Simulation summary

Task: estimate the r²SCAN+rVV10 result for the thorium nitride fluoride (0001) surface (space group No. 166).
Answer: ionization potential (IP) 4.22 eV

Q: What does r²SCAN+D4 give for the CdGeI3 (10-11) surface (space group No. 162)?
A: The ionization potential (IP) is 5.33 eV.

Q: What does r²SCAN+rVV10 give for the TaNa3I2F6 (01-12) surface (space group No. 147)?
A: The ionization potential (IP) is 6.62 eV.

Task: estimate the r2SCAN meta-GGA result for the layered alpha-lithium metaaluminate (10-14) surface.
Answer: ionization potential (IP) 6.19 eV

Task: estimate the r²SCAN+rVV10 result for the (10-11) surface of NaCuTe (space group P63/mmc).
Answer: ionization potential (IP) 3.61 eV

Task: estimate the r²SCAN+rVV10 result for the (010) surface of RaBeSe2 (space group P21/c).
Answer: ionization potential (IP) 4.97 eV

Q: What does r²SCAN+rVV10 give for the PdCsTe (1 0 0) surface (space group No. 14)?
A: The ionization potential (IP) is 2.35 eV.

Task: estimate the optB86b-vdW result for the (0001) surface of CdI2-type GeI2 (space group P-3m1).
Answer: ionization potential (IP) 5.96 eV

Task: estimate the r²SCAN+rVV10 result for the In2BeS4 (0 0 1) surface (space group No. 11).
Answer: ionization potential (IP) 7.03 eV

Task: estimate the r2SCAN meta-GGA result for the Cs2Mg2S3O12 (1 0 0) surface (space group No. 198).
Answer: ionization potential (IP) 5.99 eV

Q: What does r²SCAN+rVV10 give for the thorium(IV) nitride (01-15) surface (space group No. 166)?
A: The ionization potential (IP) is 3.56 eV.

Q: What does r2SCAN meta-GGA give for the dicalcium silicide (0001) surface (space group No. 194)?
A: The ionization potential (IP) is 2.37 eV.

Q: What does r2SCAN meta-GGA give for the O3-lithium cobaltate (0001) surface (nonmagnetic calculation)?
A: The ionization potential (IP) is 2.37 eV.

Task: estimate the r²SCAN+rVV10 result for the (001) surface of BeCN2 (space group P21/c).
Answer: ionization potential (IP) 5.93 eV

Task: estimate the r²SCAN+rVV10 result for the AuKTe (11-20) surface (space group No. 194).
Answer: ionization potential (IP) 4.35 eV

Task: estimate the r2SCAN meta-GGA result for the (0 1 0) facet of barylite-1O (Be2BaSi2O7).
Answer: ionization potential (IP) 6.39 eV

Task: estimate the r²SCAN+rVV10 result for the uranium dinitride (1 1 1) surface (space group No. 225).
Answer: ionization potential (IP) 5.64 eV

Task: estimate the r²SCAN+rVV10 result for the Pb2SiO5 (1 0 0) surface (space group No. 15).
Answer: ionization potential (IP) 6.61 eV

Task: estimate the r2SCAN meta-GGA result for the (010) surface of IrB3S3 (space group Cm).
Answer: ionization potential (IP) 5.78 eV

Task: estimate the r²SCAN+rVV10 result for the CuLiO2 (1 0 -1) surface (space group No. 12).
Answer: ionization potential (IP) 6.23 eV

Q: What does r²SCAN+rVV10 give for the LuHSe (0 0 1) surface (space group No. 129)?
A: The ionization potential (IP) is 5.96 eV.

Task: estimate the r²SCAN+rVV10 result for the CaNaP (1 1 0) surface (space group No. 216).
Answer: ionization potential (IP) 3.99 eV

Task: estimate the r²SCAN+D4 result for the LuTeBr (0 0 1) surface (space group No. 59).
Answer: ionization potential (IP) 5.50 eV

Q: What does r²SCAN+rVV10 give for the (010) surface of BaOsO5 (space group Cm)?
A: The ionization potential (IP) is 7.05 eV.

Task: estimate the r²SCAN+rVV10 result for the CdBiO2Cl (0 0 1) surface (space group No. 12).
Answer: ionization potential (IP) 8.24 eV

Task: estimate the r²SCAN+rVV10 result for the (131) surface of Na3Mg2SbO6 (space group C2/m).
Answer: ionization potential (IP) 4.84 eV

Task: estimate the r²SCAN+rVV10 result for the AcSBr (1 0 0) surface (space group No. 61).
Answer: ionization potential (IP) 6.29 eV

Q: What does r2SCAN meta-GGA give for the LiSiBO4 (1 0 0) surface (space group No. 82)?
A: The ionization potential (IP) is 7.71 eV.

Task: estimate the r²SCAN+rVV10 result for the beta-strontium imide (0 0 1) surface.
Answer: ionization potential (IP) 2.84 eV

Task: estimate the r²SCAN+D4 result for the (001) surface of HfNF (space group Pmmn).
Answer: ionization potential (IP) 5.54 eV

Task: estimate the r²SCAN+rVV10 result for the Mo2WS6 (0 0 1) surface (space group No. 63).
Answer: ionization potential (IP) 5.67 eV

Q: What does r²SCAN+D4 give for the 2H-molybdenum(IV) sulfide (0001) surface?
A: The ionization potential (IP) is 5.70 eV.
In experiments on MoS2 (2H monolayer, P63/mmc), the ionisation energy is 6.02 eV (monolayer, UPS).